First-principles data

Compound; Symmetry; System; Method; Remark; Result; expt.
Ba₂MnO₆U; Fm3̄m, cubic; -; DFT (PBEsol); -; lattice constant a 8.358 Å; a = 8.52 Å ((NH4)3FeF6 type)
SrCaZnP2; Cmc21; -; r2SCAN meta-GGA; -; directionally averaged hole effective mass (harmonic mean) 0.379 m_0; -
CoFe₂Ni₃(100) slab; Cmmm, orthorhombic; 5.2 Å film; HSE06 hybrid DFT; doubtful; "density of states N(E) averaged over approximately E_F ± 0.2 eV 0.264 states/eV per atom; spin polarisation near the Fermi level -3.63 %"; -
Ba₂HfO₄(001) slab; I4/mmm, tetragonal; 13.3 Å film; r2SCAN meta-GGA; -; ionization potential (IP) 3.82 eV; -
CHf₄O₂Zr₂; C2/m, monoclinic; -; HSE06 hybrid DFT; -; "density of states N(E) averaged over approximately E_F ± 0.4 eV 0.505 states/eV per atom; Hill-averaged shear modulus G_H 74.18 GPa; VRH Young's modulus 195.2 GPa; alloy formation enthalpy from the P3̄1m parent compounds Zr₆CO₂ and Hf₆CO₂ -3.141 meV/atom; Hill-averaged Poisson ratio 0.316; v_L (polycrystal) 5.005 km s⁻¹"; -
O₆RuTeTl(112̄0) slab; P312, trigonal; 7.9 Å film; HSE06 hybrid DFT; doubtful; conduction band minimum below the vacuum level 6.10 eV; -
Ag₃CuO₄; Fmmm, orthorhombic; -; r2SCAN meta-GGA; -; bulk modulus 122 GPa; -
Li₂NbO₆Os; R3̄, rhombohedral; Te atom occupying an Os lattice site (Te_Os), 1 in 4; r2SCAN meta-GGA; not the ground state; "density of states N(E) averaged over approximately E_F ± 0.4 eV 0.108 states/eV per atom; spin polarisation near the Fermi level -93.15 %; total spin magnetic moment of the cell 8 Bohr magnetons; largest local spin magnetic moment μ_spin 1.208 Bohr magnetons"; -
Al₆Cu(001) slab; I4/mmm, tetragonal; 13.4 Å film; TM; doubtful: it includes the strain energy of another functional's geometry; surface formation energy 1.49 J/m²; -
CsH(101̄0) slab; P6₃/mmc, hexagonal; 7.4 Å film; SCAN+rVV10; -; ionization potential (IP) 2.40 eV; -
cubic BP; -; Br atom occupying a P lattice site (Br_P), 1 in 27; HSE06 hybrid DFT; doubtful: the moment doesn't fit the electron count, so bands are partly filled on this k-mesh; "computed widest DOS gap near the Fermi level E_F 0.987 eV; computed HOMO-LUMO energy gap ΔE_HL 0.000 eV; total spin magnetic moment of the cell 0.750 Bohr magnetons; largest local spin magnetic moment μ_spin 0.033 Bohr magnetons"; undoped BP (F-43m): band gap 2.1 eV
Ba₂BrFN₂Sr₂; P2/m, monoclinic; -; HSE06 hybrid DFT; -; "mean interatomic distance between barium and its 3 nearest neighbouring atoms 2.724 Å; mean interatomic distance between strontium and its 3 nearest neighbouring atoms 2.651 Å"; -
AgSc₄Zr; P4/mmm, tetragonal; -; HSE06 hybrid DFT; -; density of states N(E) averaged over approximately E_F ± 0.2 eV 0.909 states/eV per atom; -
YAlI; C2/m; -; r2SCAN+D3(BJ); -; density of states N(E) averaged over approximately E_F ± 0.4 eV 0.309 states/eV per atom; -
Al₂Co₃Cu(112̄0) slab; P3m1, trigonal; 3.9 Å film; EAM (force field); -; surface formation energy 1.77 J/m²; -
GeSbTe3; -; sheet; vdW-DF-cx; -; vacuum work function 5.01 eV; -
CdSn4Se5; I4/mmm; (100) surface, 8.4 Å film; r2SCAN meta-GGA; -; ionization potential (IP) 4.96 eV; -
NaCuF3; Pnma; (100) surface, 8.3 Å film; DFT-LDA; doubtful: it includes the strain energy of another functional's geometry; surface formation energy 0.46 J/m²; -
As₂BaMgSn(100) slab; Cmc2₁, orthorhombic; 9.1 Å film; WC; -; computed lowest direct band-gap energy E_dir 0.535 eV; -
CoCuInSc; F4̄3m, cubic; neutral Cu on the Sc site (Cu_Sc), 32-atom cell; BEEF-vdW; -; "density of states N(E) averaged over approximately E_F ± 0.4 eV 0.710 states/eV per atom; spin polarisation near the Fermi level -13.63 %; total spin magnetic moment of the cell 3.692 Bohr magnetons; largest local spin magnetic moment μ_spin 0.623 Bohr magnetons"; -
B20 AlPt; P2₁3, cubic; Ir atom occupying a Pt lattice site (Ir_Pt), 1 in 16; r2SCAN meta-GGA; -; density of states N(E) averaged over approximately E_F ± 0.4 eV 0.276 states/eV per atom; -
N₃ScY₂; Cmc2₁, orthorhombic; neutral Y monovacancy (V_Y), 36-atom cell, from the pure elements; MACE-MPA-0 (machine-learned potential); doubtful; ΔE_f 7.19 eV; -
CoC4N2H4Cl2; -; sheet; HSEsol; doubtful; "computed widest DOS gap near the Fermi level E_F 2.449 eV; computed HOMO-LUMO energy gap ΔE_HL 2.449 eV"; -
Al₂Ga₂NP₃(112̄0) slab; P3m1, trigonal; 7.3 Å film; r2SCAN meta-GGA; -; computed lowest direct band-gap energy E_dir 2.108 eV; -
Al₄CoNi₂Pt; I4/mmm, tetragonal; neutral Pt on the Ni site (Pt_Ni), 32-atom cell, from the pure elements; DFT-LDA; doubtful: it includes the strain energy of another functional's geometry; ΔE_f -0.76 eV; -
EuIn₄; -; (110) film, about 9 Å thick; r2SCAN+SOC; -; vacuum work function 3.71 eV; -
Ga₂Te₅; C2/m, monoclinic; sheet, 2 layers; HSE06+D3; -; conduction band minimum below the vacuum level 3.91 eV; -
MnAlB; C2/m; (010) surface, 5.8 Å film; DFT (PBEsol); -; computed energy band gap 0.00 eV; -
CsMg2Zn2As3; Pmmm; neutral Mg vacancy, 32-atom cell; HSE06 hybrid DFT; -; "computed widest DOS gap near the Fermi level E_F 1.256 eV; computed HOMO-LUMO energy gap ΔE_HL 0.000 eV"; -
InScSe₂(112̄0) slab; R3̄m, rhombohedral; 5.8 Å film; TASK; -; conduction band minimum below the vacuum level 3.23 eV; -
AlPt₆Zn₈(101̄1) slab; R3̄, rhombohedral; 11.7 Å film; r2SCAN+rVV10; -; computed energy band gap 0.00 eV; -
Ni(110) slab; -; 7.3 Å film; DFT-LDA; doubtful: it includes the strain energy of another functional's geometry; surface formation energy 2.96 J/m²; Ni (Fm-3m): mean surface energy 2.28 J/m² (crystal-vapor)